compound & space group & case & functional & remark & result & observed \\
\hline
MoGe & P4/nmm, tetragonal & - & r²SCAN & - & density 9.238 g/cm³; mean distance to the nearest neighbour 2.635 Å; lattice constant a 3.272 Å; lattice constant c 5.661 Å; mean distance from the Ge site to its 14 nearest neighbours 2.886 Å & - \\
GaAl$_{3}$BP$_{5}$ & R3m, rhombohedral & +1% (0001) biaxial strain & r²SCAN & doubtful & mean electronic relative permittivity 8.469; long-wavelength refractive index (mean over directions) 2.910 & - \\
MgCdO$_{2}$ & R3m, rhombohedral & - & PBEsol & - & computed smallest direct gap 0.695 eV & - \\
K3NaN4F2 & Cm & - & r²SCAN & - & mean distance from the F site to its 6 nearest neighbours 2.617 Å & - \\
CuCNSe & P6$_{3}$mc, hexagonal & - & PBEsol & - & mean electronic relative permittivity 5.007; long-wavelength refractive index (mean over directions) 2.238; birefringence (extraordinary less ordinary index) 0.451 & - \\
ScCoAl$_{2}$ & P4/mmm, tetragonal & - & LDA & - & density of states within about 0.4 eV of the Fermi level 0.713 states/eV per atom & - \\
GaAl$_{2}$B$_{2}$N$_{5}$ & Imm2, orthorhombic & pressurized to 2 GPa & revTPSS & - & computed smallest direct gap 2.793 eV & - \\
Ba$_{3}$HfTiSnO$_{9}$ & P3m1, trigonal & - & MACE-MPA-0+D3(BJ) (machine-learned potential) & - & volume 14 Å³/atom & - \\
Hg$_{2}$Te$_{2}$SeS$_{3}$ & Cm, monoclinic & - & HLE16 & doubtful & mean electronic relative permittivity 10.35; long-wavelength refractive index (mean over directions) 3.217 & - \\
SiGeCl$_{4}$ & Pmn2$_{1}$, orthorhombic & - & rVV10 & - & volume 28 Å³/atom & - \\
VPd$_{2}$ & Immm, orthorhombic & [001] axis strained uniaxially by -1.6% & r²SCAN & - & longest distance from V to its first shell of neighbours 2.735 Å; mean transverse strain 0.547 % & - \\
PN$_{2}$F$_{5}$ & P1, triclinic & pressurized to 1.5 GPa & r2SCAN+D3(BJ) & without LO-TO splitting & highest zone-center phonon 2420 cm-1 & - \\
AsSe$_{3}$S$_{2}$F & P1, triclinic & - & rVV10 & - & electron effective mass 0.60 m_e & - \\
MoSi2-type Au2Al & I4/mmm & - & LDA & - & volume 16 Å³/atom & - \\
BaSr$_{3}$SbBr$_{5}$ & Imm2, orthorhombic & - & r²SCAN & - & electron effective mass 0.43 m_e & - \\
NbSi$_{2}$C$_{3}$ & P3m1, trigonal & - & HSE06 & doubtful: it includes the strain energy of another functional's geometry & formation energy 0.0 eV/atom & - \\
KMgCuSe$_{2}$ & P2/c, monoclinic & - & r²SCAN & - & shortest distance from Mg to its first shell of neighbours 2.608 Å; longest distance from Mg to its first shell of neighbours 2.614 Å & - \\
Sc$_{2}$SSe$_{2}$ & Immm, orthorhombic & - & TASK & - & hole mass (harmonic mean over directions) 0.373 m_e & - \\
HfTa$_{2}$ & P6/mmm, hexagonal & - & vdW-DF3-opt2 & - & computed band gap 0.0 eV & - \\
NiAu2Si & I4/mmm & - & HSE06 & - & formation energy 0.1 eV/atom & - \\
TaTiSi & I4/mmm, tetragonal & - & HISS & - & bulk modulus 199 GPa & - \\
ordered In$_{0.25}$Ga$_{0.25}$Al$_{0.5}$P & Amm2 & - & PET-OMAD-S (machine-learned potential) & - & elastic Debye temperature 392.4 K & - \\
Sn$_{8}$GeSi & I$\bar{4}$, tetragonal & - & MACE-MPA-0 (machine-learned potential) & - & bulk modulus 39 GPa & - \\
Na$_{3}$Mg$_{2}$BiO$_{6}$ & C2/m, monoclinic & - & HSE06 & - & formation energy -1.8 eV/atom & - \\
Pd$_{2}$GaAl$_{2}$ & C2/m, monoclinic & - & PET-OMat-S (machine-learned potential) & - & volume 16 Å³/atom & - \\
V$_{2}$In & I4/mmm, tetragonal & -3% (001) biaxial strain & PBEsol & - & density of states within about 0.2 eV of the Fermi level 0.662 states/eV per atom; mean Fermi velocity 3.707 10⁵ m/s; energy relative to the unstrained cell 26.43 meV/atom; mean in-plane stress, positive in tension -9.332 GPa & - \\
MoNiSi$_{2}$ & P4/nmm, tetragonal & in the TiNiSi$_{2}$ lattice & WC & - & density of states within about 0.2 eV of the Fermi level 0.299 states/eV per atom & - \\
zinc blende gallium(III) nitride & F$\bar{4}$3m, cubic & - & AFQMC & - & volume 11 Å³/atom & GaN (P63mc): volume 11.52 Å³/atom (diffraction) \\
LuVSe$_{4}$ & I4$_{1}$/a, tetragonal & - & HSE06 & - & formation energy -1.0 eV/atom & - \\
Ga2SbTe4 & I4/m & - & PET-OMAD-S (machine-learned potential) & without LO-TO splitting & highest zone-center phonon 221 cm-1 & - \\
HfTi4S10 & C2/m & - & rVV10 & doubtful: the gap is so narrow that the bands may be crossed or inverted & computed smallest direct gap 0.238 eV & - \\
W$_{8}$SiGe$_{3}$ & P422, tetragonal & - & r²SCAN & - & formation energy 0.2 eV/atom & - \\